Compound; Space group; Case; Method; Remark; Atomic volume [Å³ per atom]; measured
orthorhombic W2MoO9; Cmmm; -; PET-MAD-S 1.6 (machine-learned potential); -; 15; -
hexagonal niobium diphosphide (NbP2); P6/mmm; -; PET-OMAD-S (machine-learned potential); -; 14; -
cubic sulphur (S); Pm-3m; +0.5% [111] uniaxial strain; AM05; doubtful: the k-mesh, or the interpolation on it, may be too coarse; 16; unstrained S (Fddd): volume 25.76 Å³/atom (298 K, diffraction)
monoclinic GeSiO4; P2_1; +3% [100] uniaxial strain; DFT-PBEsol; -; 15; -
YPtBi; F-43m; -; revPBE; -; 26; -
Cu3Au-type Ag3Au; -; -; optB88-vdW; -; 18; -
ZrSiC2; Pm; -; DFT-r2SCAN; -; 13; -
tetragonal Zn4SnSiO8; I-4; -1% equibiaxial strain in (110); rigid-ion Morse (force field); -; 12; -
ScAlNb2O8; C222; +2.4% biaxial strain in the (010) plane; DFT-r2SCAN; -; 13; -
rhombohedral Y2Co11Ni6; R-3m; -; DFT-PBE; -; 13; -
orthorhombic W2MoN3; Imm2; +1.2% equibiaxial strain in (001); DFT-PBEsol; -; 10; -
orthorhombic gallium orthoniobate (GaNbO4); Cmmm; -; PET-OMat-S+D3(BJ) (machine-learned potential); -; 11; GaNbO4 (C2): volume 12.59 Å³/atom (diffraction)
monoclinic Mo2SSe2Te; Cm; at 1 gigapascals; PBE+D3(BJ); -; 20; -
Fe3Ge; Fm-3m; -; RPBE; -; 12; Fe3Ge (P63/mmc): volume 12.21 Å³/atom (diffraction)
tetragonal LaTi2TaO8; I-4m2; -; SevenNet-l3i5 (machine-learned potential); -; 13; -
hexagonal Zr6FeTe2; P-62m; -; PET-OMat-S (machine-learned potential); -; 21; -